Simulation summary

According to linear response in PBEsol, tetragonal BaRu₂Sb₂ in I4/mmm has an electron-phonon coupling constant of 0.18.

According to optB86b-vdW, Hg(OH)F in Pmn21 has a volume of 12.6 Å³/atom. Measurements on Hg(OH)F (P212121) find a volume of 12.59 Å³/atom (diffraction).

At the Boltzmann equation in PET-MAD, on a structure that the potential relaxed and DFT didn't level, rhombohedral NaBi₂InO₆ in R3 (temperature: 300) shows a MLIP-BTE fraction of phonon thermal conductivity arising from intermode tunneling at 300 K of 11 %, a τ_4ph⁻¹/τ_tot⁻¹ for heat-carrying phonons at T = 300 K (machine-learned potential, Boltzmann equation) of 5 % and a phonon MFP at 50% of cumulative κ_L at 300 K from the Boltzmann transport equation with an MLIP of 35.1 nm.

According to r²SCAN+rVV10, monoclinic Cs₂TlInCl₆ in P2₁/c has a magnetic moment of 0.00 μ_B/atom.

According to r²SCAN+rVV10, orthorhombic Ca₂LuAgSe₄ in Cmmm has a ΔH_f of -1.83 eV per atom.

According to r²SCAN, tetragonal Ni₂PtCuN in P4/mmm (remark: the magnetic order is undecided) has a magnetic moment of 0.21 μ_B/atom.

According to r²SCAN, a (110) slab of zinc-blende BP has an E_vac − E_VBM of 5.68 eV.

According to HSE06, KTi2Ni3Bi3 in Imm2 has a calculated energy gap of 0.43 eV.

At the r²SCAN level, tetragonal Au₂Be in I4/mmm shows a crystal density of 15.55 g/cm3, a formation energy with respect to competing phases of -6 meV atom⁻¹, an E_coh of 3.67 eV per atom and a density of states at the Fermi level of 0.23 per eV per atom.

At the a symmetry test for polarity (on r²SCAN+rVV10's structure) level, rhombohedral PbSb₂Te₄ in R-3m shows an ideal polarisation reversal field of 0.0 MV/cm.

According to r²SCAN, trigonal PdAg₄AlO₂ in P-3m1 has a ΔH_f of -1.09 eV per atom.

According to r²SCAN, tetragonal Hf₃Si₂ in P4/mbm has a clean-limit coherence length (r2SCAN) of 1186 nm, a r2SCAN London penetration depth λ_L in the clean limit of 66 nm, a r2SCAN-calculated λ × mean-squared phonon energy of 227 meV² and an ω_log (r2SCAN) of 17.7 meV.